DFT results

| crystal | symmetry | functional | volume [Å³/atom] | measured |
|---|---|---|---|---|
| Co-Ni-Ga compound CoNiGa2 | P4/mmm | DFT (r2SCAN) | 11.8 | - |
| V-Al-Sn compound V4AlSn | P4/mmm | DFT (r2SCAN) | 15.3 | - |
| tuite (Ca3(PO4)2) | - | DFT (r2SCAN) | 11.4 | volume 11.42 Å³/atom (diffraction) |
| SrLaAu3 | Cmcm | DFT (r2SCAN) | 26.9 | - |
| ScHf2N | Cmmm | DFT (r2SCAN) | 17.7 | - |
| manganese boride MnB | Cmcm | DFT (r2SCAN) | 8.3 | MnB (Pnma): volume 8.59 Å³/atom (300 K, diffraction) |
| niobium vanadium silicide NbVSi4 | P2 | DFT (r2SCAN) | 13.6 | - |
| paraelectric BaAl2O4 | - | r2SCAN+rVV10 | 14.7 | volume 14.82 Å³/atom (diffraction) |